Calculated properties

Formula	Symmetry	expt.	Method	Result
HfN3VZr	P3m1, No. 156	-	PET-MAD-S 1.6 (machine-learned potential)	Voigt–Reuss–Hill shear modulus 138.2 GPa; isotropic Young's modulus in the Voigt–Reuss–Hill (VRH) scheme 345.9 GPa; C11 394.2 GPa; C12 136.6 GPa; C13 158.6 GPa; C33 395.3 GPa
In2LaO6P	P-3m1, No. 164	-	MACE-MPA-0+D3(BJ) (machine-learned potential)	Voigt–Reuss–Hill shear modulus 38.79 GPa; isotropic Young's modulus in the Voigt–Reuss–Hill (VRH) scheme 105.4 GPa; C11 187.1 GPa; C12 130.2 GPa; C13 85.84 GPa; C33 156.9 GPa
Ca2La	Fd-3m, No. 227	-	PET-OMAD-S (machine-learned potential)	Voigt–Reuss–Hill shear modulus 48.87 GPa; isotropic Young's modulus in the Voigt–Reuss–Hill (VRH) scheme 108.5 GPa; C11 122.8 GPa; C12 8.17 GPa; C44 43.92 GPa; isotropic Poisson ratio (VRH) 0.110
O2Si	I41/amd, No. 141	O2Si (P3221): shear modulus 44.1 GPa (single crystal, Hill average of measured single-crystal constants); O2Si (amorphous): Young's modulus 70 GPa (293 K)	PBE	Voigt–Reuss–Hill shear modulus 150.3 GPa; isotropic Young's modulus in the Voigt–Reuss–Hill (VRH) scheme 368.1 GPa; C11 450.6 GPa; C12 107.3 GPa; C13 137.3 GPa